Computed values

Calculations on CoNiGe<sub>2</sub> (No. 26) with rev-vdW-DF2 yield a DOS within ~0.2 eV of E<sub>F</sub> of 0.372 states/eV per atom.
With GGA-PBE, we obtain for the (010) surface of marcasite-type FeP<sub>2</sub> (film thickness 16.9 Å) (remark: doubtful) a surface formation energy of 1.69 J m⁻².
Calculations on the (10-11) surface of rosiaite-type SrSb<sub>2</sub>O<sub>6</sub> (film thickness 10.5 Å) with MACE-MPA-0 (machine-learned potential) yield a surface formation energy of 0.89 J m⁻².
With GGA-PBEsol, we obtain for the (11-20) surface of CoAl (No. 166) (film thickness 8.0 Å) a mean NN distance of 2.418 angstrom, a separation of the film's two opposite outermost atomic planes of 6.903 angstrom and a minimum interatomic distance of 2.324 angstrom.
Calculations on the (100) surface of MgCuO2 (Pmn21) (6.6 Å film) with GGA-PBE (remark: doubtful: it includes the strain energy of another functional's geometry) yield a surface formation energy of 1.14 J m⁻².
Calculations on Mg<sub>2</sub>ZnO<sub>3</sub> (No. 11) with HSE03 yield a computed widest gap in the density of states around E<sub>F</sub> of 4.678 eV and a computed occupied-unoccupied gap of 4.678 eV.
Calculations on an ultrathin sheet of SnSiP<sub>2</sub> with PBE+D3(BJ) (remark: doubtful) yield an electron affinity (EA) of 4.27 eV.
Calculations on Si substituting for B (Si<sub>B</sub>) in a sheet of BN (1 out of 16) with HSE06@PBE yield a computed occupied-unoccupied gap of 2.692 eV, a total magnetic moment per cell of 1 μB and a maximum local spin moment of 0.250 μB.
With PET-MAD-S 1.6 (machine-learned potential), we obtain for a neutral interstitial B atom (B<sub>i</sub>) in C15 CaPt<sub>2</sub> (supercell size: 24 atoms, chemical potential limit: Ca-rich) a formation enthalpy of 1.53 eV.
With PBE+D3, we obtain for the (010) surface of InGaAlAs<sub>3</sub> (No. 8) (film thickness 6.2 Å) a valence band maximum below the vacuum level of 5.05 eV.
In experiments on undoped SnS2 (4-layer polytype, P63mc), the band gap is 2.22 eV (optical absorption). With r2SCAN+rVV10, we obtain for Cl substituting for S (Cl<sub>S</sub>) (site 2 of 2) in 4H-SnS<sub>2</sub> (x_Cl = 25%) (remark: doubtful) a computed widest gap in the density of states around E<sub>F</sub> of 1.014 eV.
With r²SCAN, we obtain for the (100) surface of Ga<sub>2</sub>AlSbAs<sub>2</sub> (No. 119) (film thickness 6.2 Å) a valence band maximum below the vacuum level of 4.99 eV.
Calculations on the (100) surface of NbPSe (No. 71) (film thickness 6.9 Å) with GGA-PBE yield a DOS within ~0.2 eV of E<sub>F</sub> of 0.603 states/eV per atom.
Calculations on Pb substituting for Sc (Pb<sub>Sc</sub>) in ScB<sub>3</sub>O<sub>6</sub> (No. 5) (1 out of 4) with GGA-PBE yield a unit-cell edge length a of 6.198 angstrom, a unit-cell parameter b of 6.045 angstrom, a c-axis length of 6.625 angstrom, an avg. dopant–NN distance (6 neighbors) of 2.376 angstrom and a volume change per atom of 3.999 %.
Calculations on the (001) surface of Ni3Sn2Sb2 (C2/m) (5.1 Å film) with GGA-PBEsol yield a mean NN distance of 2.518 angstrom, a separation of the film's two opposite outermost atomic planes of 3.015 angstrom and a minimum interatomic distance of 2.492 angstrom.
Calculations on Sr6AlInN6 (P-6) with B3LYP (remark: doubtful: it includes the strain energy of another functional's geometry) yield a mixing energy relative to Sr<sub>3</sub>AlN<sub>3</sub> and Sr<sub>3</sub>InN<sub>3</sub> in the P63/m structure of 5.293 meV atom⁻¹.
With r²SCAN, we obtain for the (010) surface of Hg<sub>3</sub>Zn<sub>2</sub>SeTe<sub>4</sub> (No. 8) (film thickness 6.7 Å) a valence band maximum below the vacuum level of 5.36 eV.
Calculations on the (110) surface of CoAgAl<sub>2</sub> (No. 99) (film thickness 9.0 Å) with GGA-PBEsol yield a computed energy band gap of 0.00 eV.
Calculations on the (010) surface of Ge5SSeTe3 (Cm) (4.1 Å film) with DFT-LDA yield an electron affinity (EA) of 4.15 eV.
Calculations on NiCoAl (No. 216) with DFT-LDA yield a magnetic moment of 0.43 μB/atom.
Calculations on a sheet of WSTe (R3m) (3 layers) with PBE+D3(BJ) yield a cleavage energy of 0.86 J m⁻².
Calculations on HfGeZrTiO8 (P2) with GGA-PBE (remark: doubtful) yield a directionally averaged hole effective mass (harmonic mean) of 3.035 m_e.
Calculations on a sheet of Mo4SeS3Te4 with GGA-PBEsol (remark: doubtful) yield an electron affinity (EA) of 4.58 eV.
Calculations on a sheet of ZrSnTe4 (P2/m) (1 layer) with PBE+D3(BJ) yield a workfunction of 5.14 eV.